First-principles data

Q: What does mBEEF give for Fe10SnPb [C2/m] (remark: doubtful: it includes the strain energy of another functional's geometry)?
A: The E_form is 0.06 eV per atom.

Experiment gives C6H18N8O6S2 (P-1) a volume of 9.19 Å³/atom (100 K, diffraction).
Task: estimate the rVV10 result for triclinic C6H18N8O6S2 [P-1, #2] (remark: doubtful: the cell isn't fully relaxed).
Answer: V/N 9.1 Å3/atom